Simulation summary

Within r2SCAN, a (100) film of VO2 (about 11 Å thick, with Se for the outermost O) is found to have a density of states within about 0.2 eV of the Fermi energy of 0.347 states/eV per atom, a spin polarisation near the Fermi level of 84.62 % and a largest local spin magnetic moment μ_spin of 1.385 μB.

Within PET-MAD-S 1.6+D3(BJ) (machine-learned potential), InP is found to have a cell volume per atom of 25.4 Å3/atom. When InP (F-43m) is measured, the volume is 25.27 Å³/atom (diffraction).

Within MACE-MPA-0 (machine-learned potential), chromium-site copper in CrMo₃N₄ (P6̄m2, #187) (1/4 substitution) is found to have a substitutional energy of 2.06 eV.

Within PBE, AlGaNAs(112̄0) (R3m, #160) (slab thickness = 3.5 Å) is found to have an E_surf of 0.11 J/m2.

Pb substituting for Al in C15 CaAl2 (Fd-3m) (1 in 32) was studied in r2SCAN, where its substitutional energy equals 0.25 eV.

Within PET-OMat-S (machine-learned potential), SnCdSeTe (R3m) is found to have a cell volume per atom of 28.5 Å3/atom.

cubic AlP(110) (slab thickness = 5.8 Å) was studied in HSE06, where its computed VBM–CBM gap equals 1.05 eV. In experiments on bulk AlP (F-43m), the band gap is 2.45 eV (300 K).

Within PBE, Ga substituting for Zn (next to 2 Ge, 4 Ti and 6 Zn) in Zn3Ti2Ge3 (C2/m) (16.7% Ga) is found to have a density of states within about 0.4 eV of the Fermi energy of 0.373 states/eV per atom.